β'-Mo9O26: theory against experiment

Volume
- measured: 13.86 Å³/atom (diffraction)
- calculated, r²SCANh: 14.22 Å³/atom
- calculated, r2SCAN meta-GGA: 14.31 Å³/atom
- calculated, r²SCAN+U: 14.32 Å³/atom
- calculated, HSE06 hybrid DFT: 14.39 Å³/atom